When Y2Cr2O7 in Fd-3m is calculated with HSE06, on the structure from r2SCAN+U, of the electrons alone, at long wavelengths, the optical anisotropy Δn is 0.004 and the refraction index is 2.433.
We ran HSE06, of the electrons alone, at long wavelengths on orthorhombic BiMg2VO6 in Cmcm and found that its optical anisotropy Δn is 0.144 and its refraction index is 1.877.
We ran r2SCAN, of the electrons alone, at long wavelengths on hexagonal AuScO2 in P6_3/mmc and found that its optical anisotropy Δn is 0.265 and its refraction index is 2.572.
Experimentally, CaWO4 (scheelite, I41/a) has a size of the birefringence of 0.017 (at 589 nm) and a refractive index of 1.918 (at 589 nm). We ran r2SCAN+U, of the electrons alone, at long wavelengths on monoclinic calcium wolframate in P2/c and found that its optical anisotropy Δn is 0.085 and its refraction index is 1.968.
When triclinic Ag2Te4O11 in P-1 is calculated with r2SCAN, of the electrons alone, at long wavelengths, the optical anisotropy Δn is 0.148 and the refraction index is 2.293.
In the lab, MgTa2O6 (P42/mnm) shows a refractive index of 2.18 (along c, direct focusing in a polarizing microscope). When MgTa2O6 in P42/mnm is calculated with HSE06, of the electrons alone, at long wavelengths, the optical anisotropy Δn is 0.090 and the refraction index is 2.087.
As measured, MgGeO3 (phase not stated) has a refractive index of 1.755 (at 589 nm, middle principal value). When clinoenstatite-type magnesium metagermanate is calculated with r2SCAN, of the electrons alone, at long wavelengths, the optical anisotropy Δn is 0.034 and the refraction index is 1.780.
We ran HSE06, of the electrons alone, at long wavelengths on monoclinic Hg3W2O9 in P2_1/m and found that its optical anisotropy Δn is 0.207 and its refraction index is 1.733.
As measured, ZnGa2O4 (Fd-3m) has a refractive index of 2.074 (spinel, single crystal, at 300 nm, ellipsometry). When zinc gallium oxide spinel is calculated with r2SCAN, of the electrons alone, at long wavelengths, the optical anisotropy Δn is 0.000 and the refraction index is 1.960.
We ran r2SCAN, of the electrons alone, at long wavelengths on tetragonal praseodymium vanadate in I4_1/amd and found that its optical anisotropy Δn is 0.204 and its refraction index is 1.971.
When Sr2La2O5 in R-3m is calculated with r2SCAN, of the electrons alone, at long wavelengths, the optical anisotropy Δn is 0.058 and the refraction index is 1.994.
We ran r2SCAN, of the electrons alone, at long wavelengths on orthorhombic barium monouranate in Pbcm and found that its optical anisotropy Δn is 0.131 and its refraction index is 2.095.
When orthorhombic Gd3GaO6 in Cmc2_1 is calculated with HSE06, on the structure from r2SCAN, of the electrons alone, at long wavelengths, the optical anisotropy Δn is 0.032 and the refraction index is 1.951.
We ran PBEsol+U, on the structure from r2SCAN, of the electrons alone, at long wavelengths on monoclinic Y3U2O10 in C2/m and found that its optical anisotropy Δn is 0.111 and its refraction index is 2.433.
When Sc2Si2O7 (C2/m) is measured, the refractive index is 1.754 (at 589 nm, least principal value). When thortveitite-type scandium pyrosilicate is calculated with r2SCAN, of the electrons alone, at long wavelengths, the optical anisotropy Δn is 0.077 and the refraction index is 1.826.
We ran r2SCAN, of the electrons alone, at long wavelengths on monoclinic ZrSnO4 in P2/c and found that its optical anisotropy Δn is 0.070 and its refraction index is 2.094.